First-principles data

scandium sesquisulfide (Sc2S3) in Fddd, indium-for-scandium substitution (In_Sc) (site 2 of 2), 1-in-16 replacement by PBEsol -> computed widest gap near the Fermi level 0.850 eV, computed gap between filled and empty levels 0.850 eV [experiment: undoped Sc2S3 (Fddd): band gap = 2.53 eV (powder, diffuse reflection spectroscopy)]
MgCd3Hg4Te8 in Pm by HSE06 -> computed widest gap near the Fermi level 0.837 eV, computed gap between filled and empty levels 0.837 eV
calcium tungsten oxide (CaWO4) in C2/c, hafnium-for-calcium substitution (Hf_Ca), 1-in-4 replacement by HSE06 -> computed widest gap near the Fermi level 2.937 eV, computed gap between filled and empty levels 0.444 eV, net spin moment of the cell 2 μB, largest spin moment on one atom 0.794 μB
γ-magnesium orthogermanate, silicon-for-oxygen substitution (Si_O), 1-in-32 replacement by evGW0@r2SCAN -> computed widest gap near the Fermi level 2.785 eV, computed gap between filled and empty levels 2.785 eV [experiment: Mg2GeO4 (spinel, Fd-3m): optical gap = 5.1 eV (film, spectroscopic ellipsometry)]
Hf4S7Se, isolated sheet by PBEsol -> computed widest gap near the Fermi level 0.870 eV, computed gap between filled and empty levels 0.870 eV
Pb7SSe4Te2 in C2/m, neutral H interstitial, 42-atom cell by PBEsol -> computed widest gap near the Fermi level 0.272 eV, computed gap between filled and empty levels 0.000 eV
1T-hafnium disulphide, gold-for-hafnium substitution (Au_Hf), 1-in-9 replacement by DD-RSH-CAM -> computed widest gap near the Fermi level 1.157 eV, computed gap between filled and empty levels 1.157 eV, net spin moment of the cell 1 μB, largest spin moment on one atom 0.246 μB [experiment: undoped HfS2 (CdI2-type layered hexagonal, P-3m1): band gap = 2.01 eV (single crystal, 300 K, optical absorption)]
Ga5Al3P8 in Cm, neutral vacancy on the gallium sublattice (V_Ga) (site 1 of 5), supercell of 32 atoms by r2SCAN (remark: doubtful: the moment doesn't fit the electron count, so bands are partly filled on this k-mesh) -> computed widest gap near the Fermi level 1.337 eV, computed gap between filled and empty levels 0.000 eV
CsLi2H3O3 in P21/m, phosphorus-for-oxygen substitution (P_O) (site 2 of 3), 8.33% P-doped by HSE06 -> computed widest gap near the Fermi level 1.765 eV, computed gap between filled and empty levels 1.722 eV, net spin moment of the cell 1 μB, largest spin moment on one atom 0.114 μB
Cd4STe3 in Pmn21 by r2SCAN+D3(BJ)-ATM -> computed widest gap near the Fermi level 1.254 eV, computed gap between filled and empty levels 1.254 eV
AsOF in P21/c by HSE06+D3 -> computed widest gap near the Fermi level 5.417 eV, computed gap between filled and empty levels 5.417 eV
langasite-type Ca3Al3Si2NbO14 by DD-RSH-CAM -> computed widest gap near the Fermi level 7.868 eV, computed gap between filled and empty levels 7.868 eV
2H delafossite silver aluminum oxide by HSE12 -> computed widest gap near the Fermi level 3.393 eV, computed gap between filled and empty levels 3.393 eV [experiment: AgAlO2 (β, cristobalite type): band gap = 2.83 eV]
geikielite (magnesium metatitanate), yttrium-for-magnesium substitution (Y_Mg), 1-in-8 replacement by HISS -> computed widest gap near the Fermi level 3.455 eV, computed gap between filled and empty levels 2.796 eV, net spin moment of the cell 1 μB, largest spin moment on one atom 0.739 μB [experiment: undoped MgTiO3 (geikielite, R-3): band gap = 3.7 eV]
Ga4AlP4As in I-4m2, neutral antisite aluminum on the phosphorus sublattice (Al_P) (next to 2 Al and 2 Ga), supercell of 50 atoms by PBEsol -> computed widest gap near the Fermi level 0.639 eV, computed gap between filled and empty levels 0.000 eV
RbNaCuP in P21/m by r2SCAN+D3(BJ)-ATM -> computed widest gap near the Fermi level 1.040 eV, computed gap between filled and empty levels 1.040 eV